Calculated properties

Formula, Space group, Theory, Atomic volume [Å^3/atom], lab value
cubic SrRuO3, -, DFT-PBEsol, 11.9, SrRuO3 (Pnma): volume 12.08 Å³/atom (diffraction)
vacancy-ordered double perovskite Cs2WCl6, Fm-3m, DFT-PBEsol, 28.4, "volume 29.87 Å³/atom (293 K, diffraction)"